Calculated properties

ordered Sc₀.₅Ga₀.₅N (Pmm2) | HSE06 hybrid DFT | calculated bandgap energy: 2.48 eV
Li₃Te (Pm3̄m), on the lattice of Ag3Te | HSE06 hybrid DFT | calculated bandgap energy: 0.00 eV
MgHfFe₄ (F4̄3m) | HISS | calculated bandgap energy: 0.00 eV
Cu₂ZrCl₆ (R3̄) | revPBE0 | calculated bandgap energy: 3.80 eV
ThOHI (R3̄m) | HSE06+D3(BJ) | calculated bandgap energy: 3.80 eV
PdCu (R3̄m), on the lattice of PdAg | HSE06 hybrid DFT | calculated bandgap energy: 0.00 eV [experimental value: unstrained PdCu (Pm-3m): band gap = 0 eV (metallic, no gap)]
TiTaNb₄N₆ (P6̄m2) | DFT (PBEsol) | calculated bandgap energy: 0.00 eV
As₂S₂Se (R3̄m), on the lattice of Sb2S2Se | HSE06+D3 | calculated bandgap energy: 0.79 eV [experimental value: unstrained As2S2Se (amorphous): optical gap = 1.79 eV (298 K, glass; edge at 15% transmission, 0.178 cm thick (absorption about 8 cm-1), optical transmission)]
Ti₄AuAsC₂ (P6̄m2), on the lattice of Ti4AuAsN2 | r2SCAN+rVV10 | calculated bandgap energy: 0.00 eV
Hf₂MoCu (P4/mmm), on the lattice of Hf2MoPt | rev-vdW-DF2 | calculated bandgap energy: 0.00 eV
LuNi4Sn (F-43m) | DFT (PBEsol) | calculated bandgap energy: 0.00 eV
Ta₃Pd (Pm3̄n) | HSE06 hybrid DFT | calculated bandgap energy: 0.00 eV
ordered RbLiS₀.₅Se₀.₅ (P4mm) | mTASK | calculated bandgap energy: 6.05 eV
SrCu₂O₂ (I4₁/amd), +1.6% uniaxial strain along [110] | mTASK (remark: doubtful: the run may have ended in a false, metastable or unconverged electronic or spin state) | calculated bandgap energy: 2.33 eV [experimental value: unstrained SrCu2O2 (tetragonal, I41/amd): band gap = 3.3 eV (direct)]
NbRuNiCu (P-1) | N12 | calculated bandgap energy: 0.00 eV
Ag₃Al₅ (Pmm2) | HSE06 hybrid DFT | calculated bandgap energy: 0.00 eV
Al4P3Sb (R3m) | r2SCAN+rVV10 | calculated bandgap energy: 0.29 eV
ScSeF (C2/m), +1.5% biaxial strain in the (001) plane | PBEsol0 | calculated bandgap energy: 3.37 eV
CdGaSbTe (R3m) | evGW0@r2SCAN | calculated bandgap energy: 0.83 eV
La2ZrScGe2 (Immm), at 8 GPa | vdW-DF2 | calculated bandgap energy: 0.00 eV
2H-WS2 (P63/mmc), -2% biaxial strain in the (0001) plane | vdW-DF3-opt1 | calculated bandgap energy: 0.99 eV [experimental value: unstrained WS2 (P63/mmc): band gap = 1.35 eV (indirect, bulk)]
KRbLaBiSe₄ (P2/m) | DD-RSH-CAM | calculated bandgap energy: 2.69 eV
CoPt3 (C2/m), +3.6% biaxial strain in the (001) plane | HSE12s | calculated bandgap energy: 0.00 eV
CoNi₃Si₈ (Pm3̄m), -2.25% uniaxial strain along [110], other dimensions held | DFT-LDA | calculated bandgap energy: 0.00 eV
Pb₃ZnTe₄ (C2/m), on the lattice of Pb3CdTe4 | HSE06 hybrid DFT | calculated bandgap energy: 0.56 eV
Ag4Au2TaNbSe7S (Pm) | DD-RSH-CAM | calculated bandgap energy: 2.57 eV
SrMnSnSb (Cmcm) | HSE06 hybrid DFT | calculated bandgap energy: 0.00 eV
B₂NAs (P4̄m2), +1.6% uniaxial strain along [001] | r2SCAN meta-GGA | calculated bandgap energy: 0.18 eV
ordered Sn₀.₅Ge₀.₅S₀.₅Se₀.₅ (R3m), +4.5% biaxial strain in the (0001) plane, other dimensions held | r2SCAN0 | calculated bandgap energy: 1.61 eV
ordered Hg₀.₂Zn₀.₈Se₀.₄Te₀.₆ (R3m) | HSE06 hybrid DFT | calculated bandgap energy: 0.65 eV
ZrVC (Cmmm), on the lattice of TiVC | HISS | calculated bandgap energy: 0.00 eV
Ba₄MnZn₃Ge₄ (I4̄2m) | HSEsol | calculated bandgap energy: 0.00 eV